Simulation summary

Q: What does PBE0@PBE give for chalcopyrite ZnGeAs2(110) (7.9 Å film)?
A: The calculated smallest direct gap is 2.212 eV.
When bulk ZnGeAs2 (chalcopyrite, I-42d) is measured, the band gap is 1.15 eV (at Γ).

Q: What does GGA-PBEsol give for Co2CaAs2 [#139]?
A: The density of states within about 0.4 eV of the Fermi level is 0.650 states/eV per atom, the spin polarisation near the Fermi level is 10.44 % and the largest spin moment on one atom is 0.598 μB.
As measured, it has an ordered moment of 0.37 μB (for Co, 10 K, saturation magnetisation).